Nd2O2Se (P-3m1), under biaxial strain of -2% in the (0001) plane
functional: DFT-r2SCAN
maximum local spin moment: 2.683 μ_B

VTi2HfO8 (P-4m2), under biaxial strain of +3.6% in the (001) plane
functional: LAK
maximum local spin moment: 0.966 μ_B

Gd3CeO4 (Amm2), at 15 GPa
functional: HSEsol
maximum local spin moment: 7.010 μ_B

CrBiO3 (P4mm)
functional: DFT-PBEsol
remark: not the ground state
maximum local spin moment: 2.711 μ_B
experimental value: CrBiO3 (C2/c): ordered moment = 2.55 μB (for Cr, by neutron diffraction)